Computed values

Na5AsF2 (P4/mmm), at 12 GPa
functional: PBE+D3(BJ)
volume: 15.0 Å³ per atom

19H-SiC, +1.5% biaxial strain in the (11-20) plane
functional: Tersoff (force field)
volume: 10.0 Å³ per atom
measured: unstrained SiC (P3m1): volume 10.34 Å³/atom (diffraction)